DFT results

Compound	Symmetry	Case	Method	Remark	Cell volume per atom [Å³ per atom]	lab value
GeSi6C	R3m	at 10 GPa	GFN1-xTB (tight binding)	-	18.2	-
selenious anhydride (SeO2)	Pmc2_1, #26	+3% [010] uniaxial strain	rVV10	doubtful: it relaxed to a cell whose proportions differ from the given one's by over 8%	14.7	unstrained SeO2 (P42/mbc): volume 14.58 Å³/atom (139 K, diffraction)
BaGeAs2O8	C2/m	-	r2SCAN+D3(BJ)-ATM	-	13.8	-
KCdIrH6	F-43m	-	BLYP+D3(BJ)+SOC	-	10.4	-
Au2KCs3As2	Pm, #6	-	optB88-vdW	-	35.9	-
Ir2YMg2	I4/mmm, #139	-	MS0	-	19.4	-
Cd2SeTe	R-3m, #166	-	HSEsol	-	24.5	-
Zn2AlIn	P4/mmm, #123	-	DFT (PBEsol)	-	17.5	-
PbPt5	Cmmm, #65	-	GAM	-	17.2	-
Mg2K3F7	I4/mmm, #139	-	MS0	-	13.9	-
AgAuCaBa	Amm2, #38	-	DFT (PBEsol)	-	29.2	-
Ni4Ga4SiGe	C2/m	-	SOGGA	-	13.2	-